Simulation summary

Crystal & Space group & System & Functional & Remark & Total magnetic moment per atom [μB per atom] & expt. \\
\hline
Fe3CoB4 & #44 & - & DFT-PBEsol & - & 0.5 & - \\
WTaIr2Co4 & #38 & - & DFT-PBEsol & doubtful & 0.1 & - \\
NiFe & #12 & biaxially strained by -1.5% in the (001) plane & DFT-PBEsol & - & 1.6 & unstrained Fe0.5Ni0.5 (alloy, Fm-3m): saturation moment per atom = 1.65 μB (magnetisation) \\
KNaCr2Se4 & C2/m & spins alternating (100) planes & optB86b-vdW+U & - & 0.0 & - \\
Ca3TiCAs2 & #187 & 1 GPa & optB88-vdW & not the ground state & 0.2 & - \\
NaMn8O13 & #148 & - & PBE+U & - & 1.4 & - \\
CrPCl & P3m1 & on the lattice of CrAsCl & rev-vdW-DF2 & - & 0.7 & - \\
BiNiO3 & R3c & - & revPBE & - & 0.2 & - \\